Computed values

4H-silicon carbide (P6₃mc), [11̄00] axis strained uniaxially by +2.4% by MACE-MPA-0 (machine-learned potential) (remark: without LO-TO splitting) => highest phonon wavenumber at q = 0 (without LO–TO splitting) 871 1/cm [expt.: unstrained SiC (3-layer polytype, F-43m): highest zone-centre phonon = 795 cm⁻¹ (Raman)]
strontium hafnate (R3m) by PBEsol (remark: without LO-TO splitting) => highest phonon wavenumber at q = 0 (without LO–TO splitting) 598 1/cm
Ga₃P₂As (P3m1) by PBEsol (remark: without LO-TO splitting) => highest phonon wavenumber at q = 0 (without LO–TO splitting) 365 1/cm
NiAs-type manganese antimonide (P6₃/mmc) by PBE (remark: without LO-TO splitting) => highest phonon wavenumber at q = 0 (without LO–TO splitting) 227 1/cm
Pb₂SeTe (R3̄m), +2% biaxial strain parallel to (0001) by PBEsol (remark: without LO-TO splitting) => highest phonon wavenumber at q = 0 (without LO–TO splitting) 119 1/cm
Mg₂CdZnSe₄ (magnesium cadmium zinc selenide) (P4mm) by PBE (remark: without LO-TO splitting) => highest phonon wavenumber at q = 0 (without LO–TO splitting) 232 1/cm
Sr₂ZrTiO₆ (strontium zirconium titanium oxide) (Amm2) by rigid-ion Morse (force field) (remark: doubtful; without LO-TO splitting) => highest phonon wavenumber at q = 0 (without LO–TO splitting) 963 1/cm
Y₃ReO₈ (yttrium rhenium oxide) (Cmcm) by MACE-MPA-0 (machine-learned potential) (remark: without LO-TO splitting) => highest phonon wavenumber at q = 0 (without LO–TO splitting) 816 1/cm
KNaSbNbO₆ (Pmmm) by PBE (remark: without LO-TO splitting) => highest phonon wavenumber at q = 0 (without LO–TO splitting) 827 1/cm
Ce2CoZrO6 (Fm-3m) by MACE-MPA-0 (machine-learned potential) (remark: without LO-TO splitting) => highest phonon wavenumber at q = 0 (without LO–TO splitting) 748 1/cm
rutile germanium dioxide by PBEsol (remark: without LO-TO splitting) => highest phonon wavenumber at q = 0 (without LO–TO splitting) 817 1/cm [expt.: highest zone-centre phonon = 873 cm⁻¹ (rutile-type, 300 K, micro-Raman spectroscopy)]
Sr₂PbTiO₆ (strontium lead titanium oxide) (P4/mmm) by PBEsol (remark: without LO-TO splitting) => highest phonon wavenumber at q = 0 (without LO–TO splitting) 768 1/cm